Computed values

With r2SCAN meta-GGA, we obtain for a tetragonal Ti2VSi2(100) slab in P4/mbm (6.4 Å film) (remark: doubtful) a work function of 4.1 eV. Calculations on the (110) surface of rock-salt ScSe in Fm-3m (9.5 Å film) with HSE06 hybrid DFT yield an electronic density of states near the Fermi level (within about 0.2 eV) of 0.462 states/eV per atom. With r2SCAN meta-GGA, we obtain for Ba2CaSeO6 in Fm-3m a lattice constant a of 8.203 Å. Calculations on a trigonal Pd4Cu3Ga2(10-10) slab in P-3m1 (10.9 Å film) with HSE06 hybrid DFT (remark: doubtful: it includes the strain energy of another functional's geometry) yield an E_surf of 1.6 J m-2. Calculations on the (110) surface of TiNb2 in I4/mmm (11.5 Å film) with HSE06 hybrid DFT yield an electronic density of states near the Fermi level (within about 0.2 eV) of 1.141 states/eV per atom. Calculations on the point defect Si_Al in cubic TiRhCuAl in F-43m (1 in 8) with DFT (PBEsol) yield a substitutional energy of 0.1 eV. With HSE06 hybrid DFT, we obtain for the point defect Ag_Sc in 3R-ScCuO2 (14.3% Ag) a calculated widest band gap in the vicinity of the Fermi level of 3.104 eV, a calculated highest occupied to lowest unoccupied eigenvalue gap of 0.480 eV, a net magnetic moment of the simulation cell (spin only) of 2 μ_B and a max. atomic spin moment m_s of 0.506 μ_B. Measurements on undoped ScCuO2 (3-layer polytype, R-3m) find an optical gap of 3.88 eV (powder, UV-vis absorption spectra). Calculations on a cubic Ca6Sn2O(111) slab in Fm-3m (5.6 Å film) with PBEsol+D3(BJ) (remark: doubtful: it includes the strain energy of another functional's geometry) yield an E_surf of 1.1 J m-2.